Calculations on TlRuO3 [R-3] with r²SCAN+rVV10 yield a hull distance of 27 meV/atom, an atomisation energy per atom of 4.58 eV/atom, a mass per unit volume of 7.44 g/cc and a formation energy E_f calculated with spin–orbit coupling (SOC) of -1.033 eV/atom.

Calculations on the (100) surface of Pt5AlP [P4/mmm] (ending in half a plane of Pt2Al over Pt3P) with r2SCAN yield a surface energy σ of 1.9 J m-2.

Calculations on the (10-10) surface of Ti3NbAl2C2 [P3m1] (ending in Al (out of Ti2Al) over TiNb (out of TiNbAl) and 2 C) with r2SCAN yield a work function Φ of 4.2 eV.

Calculations on the (11-21) surface of Pt2Si [P-62m] (ending in 2 Si over 2 Pt) with r2SCAN yield a work function Φ of 5.3 eV. In experiments on Pt2Si (I4/mmm), the work function is 5.17 eV (photoemission in ultrahigh vacuum).